crystal; symmetry; system; method; remark; result; measured
In2GaAs3; I-4m2; -; GGA-PBEsol; without LO-TO splitting; ω_max(Γ) 238 1/cm; -
Mn3PtNi2Sb3; P3m1; -; SevenNet-0 (machine-learned potential); -; frequency of the lowest Γ-point optical mode (negative values denote imaginary frequencies) 41.80 1/cm; -
Ge3Si; C2/m; under biaxial strain of +0.8% in the (100) plane; GFN1-xTB (tight binding); -; mean atomic volume 24 Å³/atom; -
PtNiSi2; Pmn21; under biaxial strain of -2% in the (001) plane; GGA-PBE; -; mean atomic volume 14 Å³/atom; -
NbSn4S8Se2; P3m1; -; optB88-vdW; -; N(E) within ~0.4 eV of EF 0.197 states/eV per atom; -
TlBr; Pm-3m; on the lattice of TlCl; DFT-LDA; -; effective mass of electrons 0.23 m₀; unstrained TlBr (CsCl structure, Pm-3m): electron mass = 0.525 m_e (polaron mass, R point)
YScTa2O8; P2; -; GGA-PBE; doubtful; effective mass of electrons 1.81 m₀; -
Pt3Fe; R-3m; -; EAM (force field); -; mean atomic volume 14 Å³/atom; Pt3Fe (Pm-3m): volume = 14.42 Å³/atom (diffraction)
BaVSe3; P63/mmc; treated as non-magnetic; r²SCAN; -; N(E) within ~0.2 eV of EF 0.687 states/eV per atom; -
Sr2MgGe2O7; P-421m; under uniaxial strain of +0.5% in the [001] direction; rigid-ion Morse (force field); -; "strain energy 0.086 meV/atom; applied uniaxial stress (σ > 0 for tension) 0.347 GPa"; -
zinc germanium dinitride (ZnGeN2); R3m; +1.6% biaxial strain parallel to (0001), zero out-of-plane strain; PET-MAD-S 1.6 (machine-learned potential); -; "strain energy 7.182 meV/atom; average in-plane normal stress (+ tensile, − compressive) 6.045 GPa"; -
Sr3AsBi; Pm-3m; at a pressure of 4.5 GPa; r²SCAN; -; mean atomic volume 36 Å³/atom; -
MoSeTe; R3m; +2% biaxial strain in the (0001) plane; PBE+D3(BJ); -; mean atomic volume 22 Å³/atom; -
BiSb5Te9; Cm; under biaxial strain of -2.4% in the (001) plane; PBE+D3(BJ); -; mean atomic volume 31 Å³/atom; -
Sc2InGaN4; Pmmm; -; DFT-LDA; -; ΔE vs. Pmm2 order 13.25 meV/atom; -
beta-manganese(IV) oxide; P42/mnm; under biaxial strain of -0.5% in the (100) plane; GGA-PBEsol; -; "N(E) within ~0.2 eV of EF 0.228 states/eV per atom; largest single-site spin moment (m_max) 2.416 μB; strain energy 0.206 meV/atom; average in-plane normal stress (+ tensile, − compressive) -0.722 GPa"; unstrained MnO2 (P42/mnm): ordered moment = 2.34 μB (for Mn)
MoCrO6; Amm2; under biaxial strain of +1.5% in the (001) plane; r²SCAN; -; computed band gap Eg 1.6 eV; -
Si3Ge2Sn; P3m1; -; GGA-PBEsol; -; "shear modulus (VRH average) 47.85 GPa; Young's modulus (Voigt–Reuss–Hill average) 117.6 GPa; second-order elastic constant C11 141.5 GPa; second-order elastic constant C12 39.70 GPa; second-order elastic constant C13 32.98 GPa; second-order elastic constant C33 155.8 GPa"; -
Si3Ge5; P-43m; -; PET-OMAD-S (machine-learned potential); -; bulk modulus K 72 GPa; -
InHF2; P4/mmm; -2.4% biaxial strain in the (001) plane; mBJ; -; computed direct gap Eg,dir 6.423 eV; -
Ga2Al2SnO8; C2/m; under uniaxial strain of +2% in the [001] direction; GGA-PBE; -; computed direct gap Eg,dir 2.470 eV; -
Pb2Sn4S3Se3; P2/m; under biaxial strain of +1.6% in the (001) plane; MACE-MPA-0 (machine-learned potential); -; "strain energy 2.288 meV/atom; average in-plane normal stress (+ tensile, − compressive) 0.839 GPa"; -
palladium dibromide (PdBr2); -; 2D slab; SevenNet-0 (machine-learned potential); -; frequency of the lowest Γ-point optical mode (negative values denote imaginary frequencies) 53.23 1/cm; -
Ge2N2O; Cmc21; under biaxial strain of -2.4% in the (100) plane; GGA-PBE; -; "largest O–ligand distance in the first coordination shell 1.793 Å; strain component in the direction normal to (100) 1.026 %"; -
Ta2GeSi3; C2; -; r²SCAN; doubtful: it includes the strain energy of another functional's geometry; enthalpy of formation -0.3 eV/atom; -
Ca3LaGe8; P-4m2; -; PET-OMAD-S (machine-learned potential); -; mean atomic volume 23 Å³/atom; -
BaPO3; P21/c; uniaxial [100] strain of +3%, laterally clamped; GGA-PBE; -; computed direct gap Eg,dir 5.157 eV; -
IrAuGe2; Pmn21; -; GGA-PBEsol; -; enthalpy of formation -0.1 eV/atom; -
NbTiCoSi2; I-4m2; -; GGA-PBE; -; enthalpy of formation -0.3 eV/atom; -
lead sulphide (PbS); -; 2D slab; HSE06@PBE; -; conduction band minimum below the vacuum level 2.6 eV; -
RhCoNi2; C2/m; -; SevenNet-l3i5 (machine-learned potential); -; "shear modulus (VRH average) 98.92 GPa; Young's modulus (Voigt–Reuss–Hill average) 262.6 GPa; νH 0.327; polycrystalline longitudinal elastic wave velocity vl 6.224 km/s; speed of sound (shear waves, polycrystal) 3.153 km/s; Debye temperature (elastic) 464.2 K"; -
In2Ga3AlSb6; P3m1; -; PET-MAD-S 1.6 (machine-learned potential); -; mean atomic volume 31 Å³/atom; -